First-principles data

We ran DFT (PBEsol) on a neutral O vacancy (next to 1 Mg, 2 Sn and 1 Zn) in Mg2SnZnO4 (space group Pm) (32-atom cell) and found that its calculated widest gap near the Fermi level is 0.636 eV and its calculated gap between filled and empty levels is 0.636 eV.

When K substituting for Sr in SrMgH4 (space group Cmc21) (8.33% K) is calculated with hybrid DFT (HSE06), the calculated widest gap near the Fermi level is 3.588 eV and the calculated gap between filled and empty levels is 0.000 eV.

We ran DFT (PBEsol) on a C-for-N substitution (CN) in orthorhombic YTiNO$_2$ (space group I2$_1$2$_1$2$_1$) (1/8 substitution) (remark: doubtful) and found that its calculated widest gap near the Fermi level is 0.620 eV.

When a P-for-Al substitution (PAl) in TiSi2-type RuAl$_2$ (1/32 substitution) is calculated with r²SCAN+D3(BJ), the calculated widest gap near the Fermi level is 0.427 eV and the calculated gap between filled and empty levels is 0.000 eV. Experiment gives undoped RuAl2 (Fddd) a band gap of 0.3 eV (polycrystal, 95% dense, Arrhenius fit of resistivity above 500 K).

We ran PBEsol+D3(BJ)-ATM on a Br-for-Te substitution (BrTe) in B3 magnesium telluride (1/27 substitution) and found that its calculated widest gap near the Fermi level is 2.208 eV and its calculated gap between filled and empty levels is 0.000 eV. In the lab, undoped MgTe (F-43m) shows a band gap of 3.5 eV (quoted in the Experimental column of Table 1).

When a neutral S antisite on the Se site (SSe) (next to 5 Pb and 1 Sn) in monoclinic Pb$_5$SnS$_4$Se$_2$ (space group Pm) (24 atoms per supercell) is calculated with hybrid DFT (HSE06), the calculated widest gap near the Fermi level is 0.686 eV and the calculated gap between filled and empty levels is 0.686 eV.

We ran r²SCAN+D3(BJ) on a neutral O vacancy (4-fold site) in K4RuN6O12 (space group R-3) (46-atom cell) and found that its calculated widest gap near the Fermi level is 1.375 eV and its calculated gap between filled and empty levels is 1.375 eV.

We ran hybrid DFT (HSE06) on a Ge-for-Ga substitution (GeGa) (site 3 of 3) in a sheet of InGa$_3$Se$_4$ (1/12 substitution) and found that its calculated widest gap near the Fermi level is 1.896 eV and its calculated gap between filled and empty levels is 0.000 eV.